First-principles data

According to PBE, CdZn11 (#25) has a theoretical VBM–CBM gap of 0.00 eV.

According to HSE06@PBE, MgZnO2 (#31) (biaxially strained by +2% in the (001) plane, cell otherwise fixed) has a theoretical VBM–CBM gap of 3.54 eV. When MgZnO2 (alloy, P63mc) is measured, the band gap is 4.5 eV (film).

At the PBEsol level, a two-dimensional structure of Sb2Se2Te (strained +1.5% along both in-plane axes) shows a theoretical VBM–CBM gap of 0.53 eV.

According to GW (G0W0@PBE), CdI2-type hafnium disulphide (biaxially strained by +3% in the (0001) plane, cell otherwise fixed) has a theoretical VBM–CBM gap of 2.10 eV. Measurements on unstrained HfS2 (P-3m1) find a band gap of 2.02 eV (300 K, transmittance and thermoreflectance).